Calculated properties

Calculations on Na2Ti2As2H (I4/mmm) with r²SCAN+rVV10 yield a ρ of 4.00 g/cm³, a signed distance to the hull of all other phases (positive above) of -2 meV per atom, an E_coh per atom of 3.72 eV/atom and a Fermi-level density of states of 0.28 per eV per atom.

With r²SCAN+rVV10, we obtain for CsAgCdS2 (Cmme) a magnetization M of 0.00 Bohr magnetons per atom.

Calculations on SrMg3Sb2H2 (P-3m1) with r2SCAN yield a magnetization M of 0.00 Bohr magnetons per atom.

In the lab, YI3 (R-3) shows a volume of 42.23 Å³/atom (293 K, diffraction). Calculations on yttrium iodide (R-3) with r²SCAN+D4 yield a volume of 43.5 A^3/atom.

Calculations on ScMoC2 (R-3m) with PET-MAD, harmonic (on a structure that the potential relaxed and DFT didn't) yield a frequency of the softest zone-centre optic mode with a machine-learning interatomic potential (negative when imaginary) of -13 cm-1, a MLIP highest zone-center phonon frequency without the non-analytical correction of 649 cm-1, a lowest phonon frequency at cell-doubling wavevectors from a machine-learning potential (negative if imaginary) of -33 cm-1, a largest imaginary phonon frequency from a machine-learning potential (given as negative, 0 if none) of -74 cm-1 and a highest phonon wavenumber calculated with a machine-learning force field of 649 cm-1.

With r2SCAN, we obtain for Sm2Ge2O7 (P21/c) a bulk modulus B_0 of 109 GPa.

Calculations on scandium oxybromide (Pmmn) with rev-vdW-DF2 yield a calculated minimum vertical gap between the valence and conduction bands of 3.28 eV.

Calculations on ThAuGe (P3m1) with r2SCAN yield a room-temperature resistivity of 84.3 μΩ·cm.